Task: estimate the r2SCAN+rVV10 result for LiAg3Si2O6 in P21.
Answer: lattice thermal conductivity in its best direction at 300 K by the Boltzmann equation in r2SCAN 1.54 W/(m K)

Q: What does DFT (r2SCAN) give for ordered Ga₀.₅Al₁.₅O₃ in Pna2₁?
A: The lattice thermal conductivity in its best direction at 300 K by the Boltzmann equation in r2SCAN is 7.84 W/(m K).

Task: estimate the r2SCAN+rVV10 result for HgTe4 in P3121 (temperature: 300).
Answer: lattice thermal conductivity in its best direction at 300 K by the Boltzmann equation in r2SCAN 0.62 W/(m K), mean lattice thermal conductivity with one isotope of each element at 300 K by the Boltzmann equation in r2SCAN 0.53 W/(m K), share of the heat-carrying phonons' scattering that is by four-phonon collisions at 300 K by the Boltzmann equation in r2SCAN 17.0 %, free path beyond which half of the heat is carried at 300 K by the Boltzmann equation in r2SCAN 25.8 nm, lattice thermal conductivity along a at 300 K by the Boltzmann equation in r2SCAN 0.48 W/(m K) and lattice thermal conductivity along b at 300 K by the Boltzmann equation in r2SCAN 0.48 W/(m K)

Task: estimate the DFT (r2SCAN) result for PbBe₁₅O₁₆ in P3 (temperature: 300).
Answer: lattice thermal conductivity in its best direction at 300 K by the Boltzmann equation in r2SCAN 15.53 W/(m K), mean lattice thermal conductivity with one isotope of each element at 300 K by the Boltzmann equation in r2SCAN 12.12 W/(m K), share of the heat-carrying phonons' scattering that is by four-phonon collisions at 300 K by the Boltzmann equation in r2SCAN 6.5 %, free path beyond which half of the heat is carried at 300 K by the Boltzmann equation in r2SCAN 15.5 nm, lattice thermal conductivity along a at 300 K by the Boltzmann equation in r2SCAN 15.53 W/(m K) and lattice thermal conductivity along b at 300 K by the Boltzmann equation in r2SCAN 15.53 W/(m K)

Task: estimate the DFT (r2SCAN) result for PaCoPb in F4̄3m (temperature: 300).
Answer: lattice thermal conductivity in its best direction at 300 K by the Boltzmann equation in r2SCAN 9.34 W/(m K), mean lattice thermal conductivity with one isotope of each element at 300 K by the Boltzmann equation in r2SCAN 9.34 W/(m K), share of the heat-carrying phonons' scattering that is by four-phonon collisions at 300 K by the Boltzmann equation in r2SCAN 4.0 %, free path beyond which half of the heat is carried at 300 K by the Boltzmann equation in r2SCAN 21.2 nm, lattice thermal conductivity along a at 300 K by the Boltzmann equation in r2SCAN 9.34 W/(m K) and lattice thermal conductivity along b at 300 K by the Boltzmann equation in r2SCAN 9.34 W/(m K)

Q: What does DFT (r2SCAN) give for TlBr₃ in Cccm (temperature: 300)?
A: The lattice thermal conductivity in its best direction at 300 K by the Boltzmann equation in r2SCAN is 0.50 W/(m K), the mean lattice thermal conductivity with one isotope of each element at 300 K by the Boltzmann equation in r2SCAN is 0.40 W/(m K), the share of the heat-carrying phonons' scattering that is by four-phonon collisions at 300 K by the Boltzmann equation in r2SCAN is 20.5 %, the free path beyond which half of the heat is carried at 300 K by the Boltzmann equation in r2SCAN is 9.1 nm, the lattice thermal conductivity along a at 300 K by the Boltzmann equation in r2SCAN is 0.30 W/(m K) and the lattice thermal conductivity along b at 300 K by the Boltzmann equation in r2SCAN is 0.41 W/(m K).

Task: estimate the DFT (r2SCAN) result for Al₂Si₂O₇ in C2/c (temperature: 300).
Answer: lattice thermal conductivity in its best direction at 300 K by the Boltzmann equation in r2SCAN 23.62 W/(m K), mean lattice thermal conductivity with one isotope of each element at 300 K by the Boltzmann equation in r2SCAN 21.39 W/(m K), share of the heat-carrying phonons' scattering that is by four-phonon collisions at 300 K by the Boltzmann equation in r2SCAN 6.9 %, free path beyond which half of the heat is carried at 300 K by the Boltzmann equation in r2SCAN 131.6 nm, lattice thermal conductivity along a at 300 K by the Boltzmann equation in r2SCAN 20.53 W/(m K) and lattice thermal conductivity along b at 300 K by the Boltzmann equation in r2SCAN 19.86 W/(m K)

Q: What does r2SCAN+rVV10 give for Al₂GeSe in P4̄m2 (temperature: 300, grain: 20)?
A: The lattice thermal conductivity in its best direction at 300 K by the Boltzmann equation in r2SCAN is 25.11 W/(m K), the mean lattice thermal conductivity with one isotope of each element at 300 K by the Boltzmann equation in r2SCAN is 25.96 W/(m K), the share of the heat-carrying phonons' scattering that is by four-phonon collisions at 300 K by the Boltzmann equation in r2SCAN is 9.0 %, the free path beyond which half of the heat is carried at 300 K by the Boltzmann equation in r2SCAN is 117.7 nm, the lattice thermal conductivity along a at 300 K by the Boltzmann equation in r2SCAN is 25.11 W/(m K) and the lattice thermal conductivity along b at 300 K by the Boltzmann equation in r2SCAN is 25.11 W/(m K).

Q: What does r2SCAN+rVV10 give for ordered Hg₀.₅Zn₀.₅Te in Ibam?
A: The lattice thermal conductivity in its best direction at 300 K by the Boltzmann equation in r2SCAN is 1.63 W/(m K).

Q: What does DFT (r2SCAN) give for LiAlO2 in I-42d (temperature: 300)?
A: The lattice thermal conductivity in its best direction at 300 K by the Boltzmann equation in r2SCAN is 37.56 W/(m K), the mean lattice thermal conductivity with one isotope of each element at 300 K by the Boltzmann equation in r2SCAN is 30.58 W/(m K), the share of the heat-carrying phonons' scattering that is by four-phonon collisions at 300 K by the Boltzmann equation in r2SCAN is 5.0 %, the free path beyond which half of the heat is carried at 300 K by the Boltzmann equation in r2SCAN is 38.9 nm, the lattice thermal conductivity along a at 300 K by the Boltzmann equation in r2SCAN is 26.27 W/(m K) and the lattice thermal conductivity along b at 300 K by the Boltzmann equation in r2SCAN is 26.27 W/(m K).
In the lab, LiAlO2 (P41212) shows a thermal conductivity of 13.5 W/(m K) (300 K, experimental value quoted from Ortiz et al.).

Q: What does DFT (r2SCAN) give for Pb4HfSn2TeO13 in P21 (temperature: 300)?
A: The lattice thermal conductivity in its best direction at 300 K by the Boltzmann equation in r2SCAN is 0.91 W/(m K), the mean lattice thermal conductivity with one isotope of each element at 300 K by the Boltzmann equation in r2SCAN is 0.86 W/(m K), the share of the heat-carrying phonons' scattering that is by four-phonon collisions at 300 K by the Boltzmann equation in r2SCAN is 14.0 %, the free path beyond which half of the heat is carried at 300 K by the Boltzmann equation in r2SCAN is 0.8 nm, the lattice thermal conductivity along a at 300 K by the Boltzmann equation in r2SCAN is 0.81 W/(m K) and the lattice thermal conductivity along b at 300 K by the Boltzmann equation in r2SCAN is 0.86 W/(m K).

Task: estimate the r2SCAN+rVV10 result for CsSbTeSe₃ in P1̄ (temperature: 300).
Answer: lattice thermal conductivity in its best direction at 300 K by the Boltzmann equation in r2SCAN 0.47 W/(m K), mean lattice thermal conductivity with one isotope of each element at 300 K by the Boltzmann equation in r2SCAN 0.41 W/(m K), share of the heat-carrying phonons' scattering that is by four-phonon collisions at 300 K by the Boltzmann equation in r2SCAN 13.4 %, free path beyond which half of the heat is carried at 300 K by the Boltzmann equation in r2SCAN 4.3 nm, lattice thermal conductivity along a at 300 K by the Boltzmann equation in r2SCAN 0.45 W/(m K) and lattice thermal conductivity along b at 300 K by the Boltzmann equation in r2SCAN 0.36 W/(m K)